{"formula": "Ti2FeCo2", "sg": "Immm", "case": "-2% uniaxial strain along [001]", "xc": "PBEsol+DMFT", "largest long-lived d-shell local moment in the paramagnetic state [μB]": 1.034, "maximum instantaneous local moment of a d shell [μB]": 2.010, "quasiparticle mass enhancement": 1.889}
{"formula": "IrNi5", "sg": "P-62m", "case": "at 16 GPa", "xc": "v2-sregTM", "computed energy band gap [eV]": 0.00}
{"formula": "Hf4Ir3Au", "sg": "#6", "xc": "BEEF-vdW", "V/N [A^3/atom]": 18.7}
{"formula": "Co2Pt3Ni2", "sg": "I4mm", "xc": "LDA", "total magnetic moment per atom [μB/atom]": 0.81}
{"formula": "V3Mo13", "sg": "#38", "xc": "r²SCAN", "V/N [A^3/atom]": 15.2}
{"formula": "Ba2MgS2Br2", "sg": "#139", "case": "biaxial ε∥ = +2.4%, (001) plane", "xc": "r2SCAN+D4", "remark": "doubtful: the reference from which the result counts may be unsound", "E_strained − E_unstrained [meV atom⁻¹]": 5.068}
{"formula": "Co2FeSi", "sg": "#221", "xc": "GGA-PBEsol", "density of states N(E) averaged over approximately EF ± 0.4 eV [states/eV per atom]": 0.833, "DOS spin polarization near EF [%]": -53.66, "maximum spin magnetic moment on a single atom [μB]": 2.715, "ΔE relative to the Fm-3m configuration [meV atom⁻¹]": 43.32, "experimental value": "Co2FeSi (L2_1 full Heusler, Fm-3m): ordered moment = 2.6 μB (for Fe, 300 K, XMCD at L2)"}
{"formula": "Mn2Cr3AlS8", "sg": "#166", "xc": "r²SCAN", "V/N [A^3/atom]": 18.4}
{"formula": "BTe3O3F15", "sg": "#176", "case": "biaxial ε∥ = -3%, (0001) plane", "xc": "HSE06+D3", "relative change in the (0001) interplanar spacing [%]": 0.584}
{"formula": "Cu4AgAl5", "sg": "#123", "xc": "GGA-PBEsol", "V/N [A^3/atom]": 13.7}
{"formula": "Co2Ni2CuRu2", "sg": "#6", "xc": "r²SCAN", "formation energy from the elements [eV atom⁻¹]": 0.18}
{"formula": "MgTaIr2", "sg": "#123", "xc": "r²SCAN", "computed energy band gap [eV]": 0.00}